Benchmark for pyrochlore Y2V2O7

### Curie temperature
| source | value | notes |
|---|---|---|
| r2SCAN+U | 59 K | calculated |
| HSE06 fit to orders, Monte Carlo, by the fit to orders in HSE06 | 36 K | calculated |
| lab | 68 K | on a bulk sample |

### Lattice constant a
| source | value | notes |
|---|---|---|
| r2SCAN | 10 Å | calculated |
| PBE+U | 10.11 Å | calculated |
| lab | 10.014 Å | X-ray diffraction |